Bi12SnO20 (I23): theory against experiment

Band gap: calculated: an optimally tuned hybrid with spin-orbit coupling 3.41 eV; G0W0 with spin-orbit coupling 3.45 eV; DD-RSH-CAM with spin-orbit coupling 3.85 eV; HSE06 3.51 eV; GW (G0W0 from HSE06) 4.05 eV; HISS 4.20 eV; LDA 2.19 eV; GW (G0W0 from r2SCAN) 3.74 eV; PBEsol 2.24 eV; vdW-DF3-opt1 2.38 eV; PBEsol-1/2 4.06 eV; r²SCAN 2.85 eV | expt.: 2.86 eV (powder, 295 K, diffuse reflectance)